Calculated properties

formula  symmetry  case  method  remark  result  expt.
GeSi2O6  C222  +1% uniaxial strain along [001]  HSE06@PBE  -  calculated bandgap 6.52 eV  -
In<sub>4</sub>Al<sub>2</sub>P<sub>3</sub>Sb<sub>3</sub>  P3m1, #156  uniaxially strained by +2.25% along [0001]  PBEsol  -  a-axis lattice constant 4.278 Å; cell length c 21.56 Å; calculated density 4.722 g cm⁻³; average distance from each atom to its closest neighbor 2.580 Å; minimum first-shell coordination distance d<sub>min</sub> of P 2.383 Å; maximum first-shell P–neighbour separation r<sub>max</sub> 2.606 Å  -
PbTiN<sub>2</sub>  P-6m2, #187  -  r2SCAN  -  DOS near E<sub>F</sub> (about ±0.2 eV) 0.680 states/eV per atom; mean Fermi speed 2.989 10⁵ m/s; spin polarisation of the electronic states near the Fermi level 58.87 %; maximum spin magnetic moment on a single atom 0.856 μB  -
BaSrHfPbO<sub>6</sub>  F-43m, #216  -  SevenNet-l3i5 (machine-learned potential)  -  volume 15.3 A^3/atom  -
ordered Ge<sub>0.25</sub>Si<sub>0.75</sub>  P-4m2, #115  -  LDA  without LO-TO splitting  highest-frequency Γ mode without LO–TO splitting 498 cm-1  Ge0.25Si0.75 (diamond-type random alloy, Fd-3m): highest zone-centre phonon = 502 cm⁻¹ (film, 300 K, Raman scattering)
molybdenum sesquisulfide  P2<sub>1</sub>/m, #11  ε<sub>biax</sub> = +1.2% in the (100) plane  PBE  -  a-axis lattice constant 6.117 Å; lattice parameter b 3.245 Å; cell length c 8.774 Å; calculated density 5.644 g cm⁻³; average distance from each atom to its closest neighbor 2.392 Å; minimum first-shell coordination distance d<sub>min</sub> of Mo 2.333 Å  unstrained Mo2S3 (P21/m): density = 5.806 g/cm³ (x-ray)
SnPtS<sub>4</sub>  C2/m, #12  uniaxially strained by -1.5% along [001]  PBE+D3(BJ)  -  calculated bandgap 1.01 eV  -
Ga5AlN4P2  P3m1  -3% biaxial strain in the (0001) plane  PBE+D4  -  DOS near E<sub>F</sub> (about ±0.4 eV) 0.093 states/eV per atom  -
AlB<sub>5</sub>N<sub>6</sub>  R32, #155  ε<sub>biax</sub> = +2% in the (0001) plane  GFN1-xTB (tight binding)  -  volume 10.5 A^3/atom  -
MgCdTi<sub>4</sub>O<sub>8</sub>  F-43m, #216  -  MACE-MPA-0 (machine-learned potential)  -  longitudinal wave velocity of the polycrystalline aggregate 6.643 km/s; isotropic aggregate V<sub>S</sub> 2.767 km/s; Θ<sub>D</sub> (elastic) 410.5 K  -
Ga2SeS  -  sheet, +2% uniaxial strain along a shortest lattice vector, other dimensions held  HSE06  -  calculated direct gap E<sub>g</sub>,dir 2.806 eV  -
In<sub>2</sub>GaAlO<sub>6</sub>  P-6m2, #187  -  PBE+D3(BJ)  -  electron effective mass 0.22 m_0  -